Computed values

Q: What does DFT (r2SCAN) give for antimony (Sb) [#123] (remark: doubtful)?
A: The density of states within about 0.4 eV of the Fermi energy is 0.536 states/eV per atom and the relative energy E_rel (reference: Pm-3m structure) is -8.52 meV per atom.

Task: estimate the DFT (PBE) result for Nb2W2SSe7 [Pm].
Answer: density of states within about 0.4 eV of the Fermi energy 0.441 states/eV per atom

Task: estimate the vdW-DF-cx result for ZrTi6N7 [#12] (+1.6% biaxial strain in the (001) plane, other dimensions held).
Answer: density of states within about 0.4 eV of the Fermi energy 0.439 states/eV per atom

Task: estimate the r2SCAN+rVV10 result for SbB7N8 [#25].
Answer: density of states within about 0.4 eV of the Fermi energy 0.146 states/eV per atom

Task: estimate the DFT (PBEsol) result for Mn3OF5 [#2] (+4.5% biaxial strain in the (001) plane, other dimensions held) (remark: not the ground state).
Answer: density of states within about 0.4 eV of the Fermi energy 0.178 states/eV per atom, spin polarization P close to the Fermi level 99.99 %, maximum spin magnetic moment on a single atom 4.154 μB, E_strain 34.26 meV per atom and mean in-plane stress σ_∥ (positive = tensile) 8.752 GPa

Q: What does revPBE give for CoCu4 [#2]?
A: The density of states within about 0.4 eV of the Fermi energy is 0.773 states/eV per atom and the maximum spin magnetic moment on a single atom is 1.522 μB.

Task: estimate the DFT (LDA) result for ordered Zr0.5Ti0.5Si2 [#12] (+0.5% biaxial strain in the (010) plane).
Answer: density of states within about 0.4 eV of the Fermi energy 0.315 states/eV per atom

Task: estimate the DFT (PBEsol) result for Zr3Si5C4Ge4 [P3m1] (at 5 GPa).
Answer: density of states within about 0.4 eV of the Fermi energy 0.266 states/eV per atom

Q: What does DFT (PBEsol) give for RuVO4 [#14] (+2% biaxial strain in the (001) plane, other dimensions held)?
A: The density of states within about 0.4 eV of the Fermi energy is 0.900 states/eV per atom, the E_strain is 14.06 meV per atom and the mean in-plane stress σ_∥ (positive = tensile) is 12.43 GPa.

Task: estimate the DFT (r2SCAN) result for In2Ga3AlP6 [Cm] (at 9 GPa) (remark: doubtful: the average over energy may be far from the value at the Fermi level itself, and can even change the other way).
Answer: density of states within about 0.4 eV of the Fermi energy 0.241 states/eV per atom

Task: estimate the revPBE result for RuO2 [Pa-3].
Answer: density of states within about 0.4 eV of the Fermi energy 0.495 states/eV per atom

Q: What does DFT (LDA) give for ordered Mg0.5Zn0.5 [#194] (-2% biaxial strain in the (0001) plane)?
A: The density of states within about 0.4 eV of the Fermi energy is 0.304 states/eV per atom.

Q: What does RPBE give for FeRu [Pm-3m]?
A: The density of states within about 0.4 eV of the Fermi energy is 0.951 states/eV per atom and the maximum spin magnetic moment on a single atom is 2.595 μB.

Q: What does DFT (PBEsol) give for MgCdCu4O6 [#8]?
A: The density of states within about 0.4 eV of the Fermi energy is 0.848 states/eV per atom and the maximum spin magnetic moment on a single atom is 0.003 μB.

Q: What does revPBE give for Pt3Fe [#123] (+3.6% biaxial strain in the (001) plane)?
A: The density of states within about 0.4 eV of the Fermi energy is 0.942 states/eV per atom and the maximum spin magnetic moment on a single atom is 3.299 μB.
In the lab, unstrained Pt3Fe (Pm-3m) shows an ordered moment of 3.3 μB (for Fe).

Q: What does DFT (PBEsol) give for LaSb2 [Cmce] (+2.4% biaxial strain in the (001) plane) (remark: doubtful)?
A: The density of states within about 0.4 eV of the Fermi energy is 0.445 states/eV per atom and the E_strain is 10.12 meV per atom.

Task: estimate the DFT (PBE) result for Cr2WVN4 [P3m1].
Answer: density of states within about 0.4 eV of the Fermi energy 0.573 states/eV per atom

Task: estimate the DFT (PBEsol) result for Nb3CN2 [C2/m].
Answer: density of states within about 0.4 eV of the Fermi energy 0.428 states/eV per atom

Task: estimate the DFT (LDA) result for HgCr2S4 [Fd-3m] (-3% uniaxial strain along [001]).
Answer: density of states within about 0.4 eV of the Fermi energy 0.114 states/eV per atom, spin polarization P close to the Fermi level 30.85 % and maximum spin magnetic moment on a single atom 2.966 μB
Experiment gives unstrained HgCr2S4 (Fd-3m) an ordered moment of 2.71 μB (for Cr, 4.2 K).

Task: estimate the WC result for T2-Mo5B2Si.
Answer: density of states within about 0.4 eV of the Fermi energy 0.629 states/eV per atom

Task: estimate the DFT (PBE) result for MoSn3S8 [#166] (-1% biaxial strain in the (0001) plane).
Answer: density of states within about 0.4 eV of the Fermi energy 0.477 states/eV per atom, E_strain 1.110 meV per atom and mean in-plane stress σ_∥ (positive = tensile) -0.725 GPa

Q: What does DFT (PBE) give for HfVTi2O8 [Cmmm] (on the lattice of HfNbTi2O8) (remark: doubtful)?
A: The density of states within about 0.4 eV of the Fermi energy is 0.273 states/eV per atom and the spin polarization P close to the Fermi level is 97.00 %.

Q: What does DFT (PBE) give for GeSiCSn [#156] (at 4 GPa) (remark: doubtful: the average over energy may be far from the value at the Fermi level itself, and can even change the other way)?
A: The density of states within about 0.4 eV of the Fermi energy is 0.193 states/eV per atom.

Task: estimate the DFT (PBE) result for spinel MgV2O4 [#227] (remark: not the ground state).
Answer: density of states within about 0.4 eV of the Fermi energy 0.578 states/eV per atom, spin polarization P close to the Fermi level 91.81 % and maximum spin magnetic moment on a single atom 1.806 μB
Experimentally, MgV2O4 (Fd-3m) has an ordered moment of 0.47 μB (for V, the component along c, at a low temperature, by neutron diffraction, on a single crystal).

Q: What does MS2 give for WMoAl10 [P312] (at 8 GPa)?
A: The density of states within about 0.4 eV of the Fermi energy is 0.165 states/eV per atom.

Q: What does rVV10 give for GeTe [P63/mmc] (remark: doubtful)?
A: The density of states within about 0.4 eV of the Fermi energy is 0.151 states/eV per atom.

Task: estimate the GFN1-xTB (tight binding) result for NbMo3S8 [Imm2] (+2.4% biaxial strain in the (010) plane, other dimensions held).
Answer: density of states within about 0.4 eV of the Fermi energy 0.329 states/eV per atom, E_strain 11.04 meV per atom and mean in-plane stress σ_∥ (positive = tensile) 3.897 GPa

Q: What does DFT (PBEsol) give for NaGe5 [#113] (-2% uniaxial strain along [110])?
A: The density of states within about 0.4 eV of the Fermi energy is 0.196 states/eV per atom and the uniaxial stress σ (positive in tension) is -2.756 GPa.

Task: estimate the DFT (r2SCAN) result for Ni3AgCu2Sn2 [Cmmm] (+0.8% biaxial strain in the (100) plane).
Answer: density of states within about 0.4 eV of the Fermi energy 0.492 states/eV per atom

Q: What does DFT (r2SCAN) give for FeCoSi4 [#227]?
A: The density of states within about 0.4 eV of the Fermi energy is 0.529 states/eV per atom and the ΔE vs. R-3m order is 0.564 meV per atom.

Q: What does DFT (LDA) give for Zr2CN [C2/m]?
A: The density of states within about 0.4 eV of the Fermi energy is 0.288 states/eV per atom.

Q: What does DFT (PBEsol) give for CoPtSi4 [#141]?
A: The density of states within about 0.4 eV of the Fermi energy is 0.207 states/eV per atom.